DFT results

ZnO2 in Pa-3, under biaxial strain of +3% in the (001) plane by HSE => calculated E_g 4.25 eV [experiment: ZnO2 (Pa-3): band gap = 4.6 eV (nanostructure, optical absorption)]
CdSnSe2 in P4/mmm by GGA-PBEsol => frequency of the lowest Γ-point optical mode (negative values denote imaginary frequencies) 40.62 1/cm
NbW in Cmmm, pressure: 5 GPa by r²SCAN => bulk resistivity at room temperature 4.7 micro-ohm cm
TaIr2Ga in P4/mmm by GGA-PBEsol => mean ρ_0 × λ over crystal directions 9.347 10⁻¹⁶ Ω m², (ρλ)_ab 8.698 10⁻¹⁶ Ω m², (ρλ)_c 10.99 10⁻¹⁶ Ω m², ν_H 0.302, polycrystalline longitudinal elastic wave velocity v_l 4.937 km s⁻¹, aggregate shear-wave velocity V_S 2.630 km s⁻¹
Pt2NiGa in P4/mmm, +6.75% shear strain between [001] and [100] by MACE-MPA-0 (machine-learned potential) => energy relative to the unstrained structure 17.79 meV atom⁻¹, shear stress component 6.077 GPa
CrFe2Pd2 in Fmmm by LDA (remark: doubtful: it includes the strain energy of another functional's geometry) => excess enthalpy over a mechanical mixture of I4/mmm Cr3Pd2 and I4/mmm Fe3Pd2 21.77 meV atom⁻¹
ordered Zr2Ni2Al0.5Ga0.5Sb in I-4 by SCAN (remark: doubtful: it includes the strain energy of another functional's geometry) => heat of formation -0.84 eV per atom
LiScO2 in I41/amd by evGW0@r2SCAN => calculated E_g (direct) 6.857 eV
ordered Hg0.25Zn0.75Se0.25Te0.75 in Pmm2, +3.38% [100]/[010] shear strain by GGA-PBEsol => frequency of the lowest Γ-point optical mode (negative values denote imaginary frequencies) 26.84 1/cm
SnSb2S2Te2 in R3m by PBE0-1/3 (remark: doubtful: the k-points may have missed a band edge, or a crossing of bands) => calculated E_g 0.45 eV
In2GaAlSe4 in C2 by HSE (remark: without LO-TO splitting) => ω_max(Γ) 363 1/cm
Ba4CaTe5 in I4/mmm by vdW-DF2 (remark: doubtful) => CBM effective mass 0.43 m₀